In₂Al₄As₄BiP (P3m1, no. 156)
functional: GFN1-xTB (tight binding)
V/N: 25 Å³ per atom

InCd₉Mn₄ (Cmcm, no. 63)
functional: PBE
V/N: 20 Å³ per atom

manganese(II) selenide (I4̄m2, no. 119)
functional: PBE
V/N: 24 Å³ per atom
measured: MnSe (P63mc): volume = 24.70 Å³/atom (diffraction)

SnZn₂SiO₆ (R3, no. 146)
functional: CHGNet 0.3.0 (machine-learned potential)
V/N: 10 Å³ per atom

Y8O8STe3 (P4/mmm)
functional: PBEsol
V/N: 18 Å³ per atom

Mn₂CaSb₂ (P3̄m1, no. 164), at 4 GPa
functional: PBEsol
V/N: 22 Å³ per atom

Ti₃SrBa₂O₉ (Cmmm, no. 65), -1.2% uniaxial strain along [010]
functional: PBE
V/N: 13 Å³ per atom

Sn₃SiC₄ (P4̄3m, no. 215), +2.4% biaxial strain in the (001) plane
functional: PBE
V/N: 15 Å³ per atom

Sn₂AlAgNa₄ (C2/m, no. 12), +2% uniaxial strain along [001]
functional: PBEsol
V/N: 26 Å³ per atom

Nb₇TaN₈ (Fmm2, no. 42), -3% uniaxial strain along [001]
functional: PET-MAD-S 1.6 (machine-learned potential)
V/N: 11 Å³ per atom

In₃Cu₄Au (P6̄m2, no. 187)
functional: r²SCAN
V/N: 18 Å³ per atom

lanthanum dihydride (P4₂/mnm, no. 136)
functional: PET-OMat-S (machine-learned potential)
V/N: 17 Å³ per atom
measured: LaH2 (Fm-3m): volume = 15.09 Å³/atom (diffraction)

cubic trilithium bismuthide, -1.5% uniaxial strain along [111]
functional: PBE+D3(BJ)
V/N: 17 Å³ per atom

Bi₄TeSe₃ (R3̄m, no. 166), -1% biaxial strain in the (0001) plane
functional: LDA
V/N: 28 Å³ per atom

Al₃Ga₂Sb₅ (I4̄m2, no. 119), at 6 GPa
functional: r²SCAN
V/N: 27 Å³ per atom

Hg₂SSe (R3̄m, no. 166)
functional: PBE
V/N: 23 Å³ per atom